When GaSb in Fm-3m is calculated with PET-OMAD-S (machine-learned potential), the mean atomic volume is 23.1 Å3/atom. When hcp Sc is calculated with DFT (LDA), the in-plane ρ$_0$ × λ (⊥ c) is 12.79 10⁻¹⁶ Ω m² and the (ρλ)_c is 4.828 10⁻¹⁶ Ω m². We ran PET-MAD-S 1.6 (machine-learned potential) on Mg3BiH3 in Pm-3m (remark: without LO-TO splitting) and found that its ω$_{max}$(Γ) is 616 cm-1. In the lab, AlSb (F-43m) shows a smallest direct gap of 2.3 eV. We ran HSE06@PBE on wurtzite AlSb and found that its calculated E$_g$^dir is 1.511 eV. Experiment gives NaSbF4 (P21/c) a volume of 15.83 Å³/atom (diffraction). We ran PET-MAD-S 1.6+D3(BJ) (machine-learned potential) on NaSbF$_4$ in R$\bar{3}$m, #166 and found that its mean atomic volume is 13.9 Å3/atom. We ran DFT-r2SCAN on cubic SrTiO$_3$ in Pm$\bar{3}$m, #221 and found that its directionally averaged hole effective mass (harmonic mean) is 1.151 m_0. When NbMo$_3$S$_8$ in P$\bar{6}$m2, #187 is calculated with DFT (LDA), the calculated energy band gap is 0.00 eV. We ran PET-OMat-S (machine-learned potential) on an ultrathin sheet of CoCrS$_2$Br$_2$ (both in-plane lattice constants changed by -1.6%) and found that its strain energy per atom is 4.412 meV/atom and its mean in-plane stress (σ$_{xx}$ + σ$_{yy}$)/2 (negative in compression) is -1.699 N/m. We ran DFT-PBEsol on OsSbS in P2$_1$/c, #14 (uniaxially strained by +4.5% along [100], zero transverse strain) and found that its avg. NN distance r$_{NN}$ is 2.460 Å, its minimum first-shell distance around Os is 2.361 Å and its maximum first-shell Os–neighbour separation r$_{max}$ is 2.847 Å. We ran DFT-PBE on thortveitite-type Cd$_2$V$_2$O$_7$ (-2.4% isotropic strain within the (001) plane) and found that its directionally averaged hole effective mass (harmonic mean) is 2.112 m_0, its strain energy per atom is 4.661 meV/atom and its average of the two in-plane principal stresses (tension taken as positive) is -2.039 GPa. When Ba$_2$TiSnO$_6$ in Pmm2, #25 (under uniaxial strain of +1.6% in the [001] direction) is calculated with PET-OMAD-S (machine-learned potential), the strain energy per atom is 1.624 meV/atom and the uniaxial stress (+ tensile, − compressive) is 2.371 GPa. Experiment gives Cd0.2Zn0.8S (alloy, F-43m) a band gap of 3.25 eV (film, 190 nm, optical absorption). We ran PBE0 on ordered Cd$_{0.2}$Zn$_{0.8}$S in R3m, #160 and found that its calculated E$_g$^dir is 3.407 eV. Experimentally, unstrained InN (P63mc) has a volume of 15.39 Å³/atom (diffraction). When cubic InN (-1.5% isotropic strain within the (001) plane) is calculated with GFN1-xTB (tight binding), the mean atomic volume is 17.2 Å3/atom. We ran DFT-PBEsol on RuCo$_2$Ni$_3$Si$_3$ in Amm2, #38 and found that its E$_{form}$ is -0.51 eV per atom. When NaPdVF$_6$ in P31c, #159 is calculated with DFT-r2SCAN, the total magnetic moment per atom is 0.00 μ_B/atom. When Tl2MnF6 in P42/mnm is calculated with DFT-r2SCAN, the calculated E$_g$ sampled on the k-grid (possibly larger than the full-zone gap, set to 0 when less than 0.1 eV) is 0.00 eV.